Calculated properties

Crystal, Space group, Theory, Calculated Eg [eV], experimental value
tetragonal TlSe, I4/mcm, HSE06, 0.88, band gap 0.74 eV (298 K)
KGaSn2Se6, "P1, triclinic", HSE06, 2.10, -
defect chalcopyrite ZnIn2Te4, -, HSEsol, 1.71, "band gap 1.4 eV (roughly, a direct gap, at an unstated temperature, by optical absorption)"
Na5TlO3, "P3m1, trigonal", HSE06, 2.04, -
NaLuO2, "Fd-3m, cubic", HSE06, 5.72, -
BaMnSb2, "Imm2, orthorhombic", HSE06, 0.53, -
Hg3SeS2, "C2, monoclinic", HSE06, 1.80, -
V2F7, "Pna2_1, orthorhombic", r²SCAN+U+rVV10, 1.39, -
PtSnBr6, R3, r²SCAN+rVV10, 0.90, -
Cs2LiInF6, "Fm-3m, cubic", HSE06, 7.71, -
AgAsF6, "R-3m, rhombohedral", DD-r²SCANH with spin-orbit coupling, 7.71, -
Li4SrAs2, "R-3m, rhombohedral", HSE06, 1.46, -
BeB2O4, "Cc, monoclinic", an optimally tuned hybrid, 11.86, -
AlSi4C4N, "R3m, rhombohedral", HSEsol, 2.53, -
In2PbP2, "P6_3/mmc, hexagonal", r2SCAN, 0.00, -
Na2HgO2, I4/mmm, HSE06, 2.96, -
Mg2NiIrO6, "P-1, triclinic", r²SCAN+U, 0.57, -
zinc blende AlP, "F-43m, cubic", DD-r²SCANH, 2.59, band gap 2.45 eV (300 K)
In2Si2O7, "C2/m, monoclinic", HSE06, 4.72, -
KBaBi2O6, "Fm-3m, cubic", PBE, 0.00, -
Mg(OH)2·H2O, "P2_1, monoclinic", r²SCAN+rVV10, 5.82, -
ordered AgIn0.5Al0.5Te2, "I-4, tetragonal", HSE06, 1.52, -
Ca2RhNbO6, "P2_1/m, monoclinic", r2SCAN, 0.67, -
Li2MgTi3O8, "R3m, rhombohedral", HSE06, 4.09, -